DFT results

BP [P-6m2] / PBE / atomic volume: 10.4 A^3/atom; vs lab value: BP (F-43m): volume 11.68 Å³/atom (diffraction)
Ga$_{2}$AlP$_{3}$ [P3m1] / PBE / elastic constant C$_{33}$: 162.9 GPa / elastic constant C$_{44}$: 44.15 GPa
RuH$_{3}$ [R-3c] / PBE / net magnetic moment μ: 0.08 μB/atom
Mn$_{3}$NiN [Pm-3m] / LDA (VWN) / D(E) averaged from about 0.2 eV below to about 0.2 eV above E$_{F}$: 1.330 states/eV per atom / maximum spin magnetic moment on a single atom: 0.000 μ_B
TiIn [P4/mmm] / MACE-MPA-0 (machine-learned potential) / formation energy: -0.16 eV per atom
HfZr$_{2}$TiO$_{8}$ [P-42m], at 10 GPa / PBEsol / theoretical electronic band gap: 3.45 eV
NiZnGe$_{2}$ [P-3m1], in the NiZnSn$_{2}$ lattice / PBEsol (remark: without LO-TO splitting) / maximum zone-center phonon frequency (no LO-TO splitting): 212 1/cm
VO$_{2}$, two-dimensional structure / LDA / net magnetic moment μ: 0.00 μB/atom
WHfO$_{4}$ [Cmmm] / RPBE (remark: doubtful: it includes the strain energy of another functional's geometry) / formation energy: -2.27 eV per atom
MgSn$_{5}$O$_{6}$ [P4mm], under biaxial strain of +0.8% in the (001) plane / MS2 / theoretical direct band gap: 1.406 eV
AlGaNAs [Pc], in the AlGaNP lattice / PBE / avg. NN distance r$_{NN}$: 2.043 Å / average distance from the As site to its 4 nearest neighbors: 2.341 Å
KRbCd$_{2}$F$_{6}$ [Fm-3m] / rSCAN / conduction-band effective mass: 0.46 m_e